formula & space group & system & method & remark & maximum local spin moment [μ_B] & measured \\
\hline
Ti3ReS8 & P-6m2 & - & PBE & - & 0.000 & - \\
F2 Li1 Mn1 O1 & C2/c & - & PBE+U & - & 3.940 & - \\
Al1 Fe1 O4 Sr1 & C2 & - & PBE+U & - & 4.150 & - \\
BiFeO3 & P4mm & at 2 GPa & rev-vdW-DF2 & - & 3.627 & BiFeO3 (rhombohedrally distorted perovskite, R3c) at ambient pressure: ordered moment = 4.11 μB (single crystal, for Fe) \\
FeNiO2 & R-3m & - & PBE & - & 3.399 & - \\
TiBiFe2O6 & R3 & at 6 GPa & HSE06 & not the ground state & 3.950 & - \\
F7 K1 Mn2 Rb2 & I4/mmm & - & r2SCAN & - & 4.590 & - \\
gaspéite (nickel carbonate) & - & spins ferromagnetic & PBE & - & 1.618 & NiCO3 (R-3c): ordered moment = 1.9 μB (for Ni, at 4.5 K, by neutron diffraction, on a powder) \\